{"formula": "Si5C3Ge2", "sg": "R3m", "xc": "r²SCAN", "remark": "doubtful: it includes the strain energy of another functional's geometry", "enthalpy of formation [eV atom⁻¹]": 0.8}
{"formula": "PtAu", "sg": "P4/mmm", "xc": "PBE", "volume per atom [Å³/atom]": 17}
{"formula": "LiSi2", "sg": "P-3m1", "xc": "PBE", "electronic density of states near the Fermi level (within about 0.2 eV) [states/eV per atom]": 0.397, "Fermi velocity averaged over the Fermi surface [10⁵ m/s]": 5.459}
{"formula": "Sr2ZnMoO6", "sg": "Fm-3m", "case": "biaxially strained by -1% in the (110) plane", "xc": "PET-MAD-S 1.6 (machine-learned potential)", "volume per atom [Å³/atom]": 12, "experiment": "unstrained Sr2ZnMoO6 (I4/m): volume = 12.46 Å³/atom (diffraction)"}